Computed values

According to PBEsol, VMo2NbO8 (space group No. 47) (remark: doubtful) has a density of states N(E) averaged over approximately EF ± 0.4 eV of 0.569 states/eV per atom.

According to PBEsol, Al_Ge in Li2PbGeS4 (space group No. 121) (site fraction 1/4) has a substitution energy of -0.46 eV.

At the MACE-MPA-0 (machine-learned potential) level, ordered Ga0.75Al0.25As (space group No. 8) shows an enthalpy of formation of -0.39 eV per atom.

According to PBEsol, Sc_Nb (site 2 of 2) in NbSiC2 (space group No. 156) (site fraction 1/8) (remark: doubtful: it includes the strain energy of another functional's geometry) has a substitution energy of -0.09 eV.

At the PBE level, neutral Ge_Mg (next to 3 Ge and 1 Si) in ordered Mg2Si0.5Ge0.5 (space group No. 166) (24-atom supercell under +1.6% (0001) biaxial strain ({111} of the parent cubic lattice)) shows a computed HOMO-LUMO gap of 0.000 eV.

At the r2SCAN level, a 2D form of graphite (carbon) (space group No. 194) (3 ML) shows a work function Φ of 4.30 eV. When C (bilayer graphene on H-terminated SiC, P63/mmc) is measured, the work function is 4.92 eV (few layers, 2 layers, frequency-modulated Kelvin probe force microscopy).

According to MACE-MPA-0 (machine-learned potential), cristobalite-type germanium(IV) oxide (space group No. 92) has a Voigt–Reuss–Hill shear modulus of 24.53 GPa, an E_VRH of 50.42 GPa, a C11 of 48.53 GPa, a C12 of 1.88 GPa, a C13 of 6.26 GPa and a C33 of 35.06 GPa. When GeO2 (amorphous) is measured, the Young's modulus is 43 GPa. When GeO2 (rutile, P42/mnm) is measured, the shear modulus is 150.9 GPa (293 K, Hill average of single-crystal elastic constants, ultrasonic pulse).

At the PBE+D3(BJ) level, a sheet of WMoS3Se (space group Cm) (1 layer) (remark: doubtful) shows a CBM depth below vacuum of 3.65 eV.